Calculated properties

| Crystal | Space group | System | Functional | Remark | Result | measured |
|---|---|---|---|---|---|---|
| ordered Na0.5Li1.5S | P-4m2, tetragonal | - | HSEsol | - | calculated smallest direct gap 4.338 eV | - |
| NaIn2GaCl4 | P2/m, monoclinic | - | HSE06 | - | calculated smallest direct gap 1.988 eV | - |
| PbCdSnSe3 | P3m1, trigonal | constrained to the PbCdSnS3 lattice | HSE06 | doubtful | calculated smallest direct gap 0.428 eV | - |
| FrCdCl3 | Pm-3m, cubic | - | HSE06 | - | calculated smallest direct gap 3.565 eV | - |
| Mg4S2SeTe | Cm, monoclinic | - | HSE06 | - | calculated smallest direct gap 1.827 eV; direction-averaged hole mass m_h (harmonic mean) 0.429 m0 | - |
| PbS2 (lead disulfide) | I4/mcm, tetragonal | under uniaxial strain of +3.6% in the [100] direction | HSE06 | - | calculated smallest direct gap 1.400 eV; total energy per atom referenced to zero strain 3.474 meV/atom; σ_uniaxial (tensile > 0) 1.310 GPa | - |
| CuNbO3 | C2/m, monoclinic | +2.4% (001) biaxial strain | DD-r2SCANH | - | calculated smallest direct gap 2.416 eV | unstrained CuNbO3 (C2/m): smallest direct gap 2.09 eV (powder, diffuse reflectance) |
| Ba3Sr4O7 | Immm, orthorhombic | - | HSE06 | - | calculated smallest direct gap 3.868 eV | - |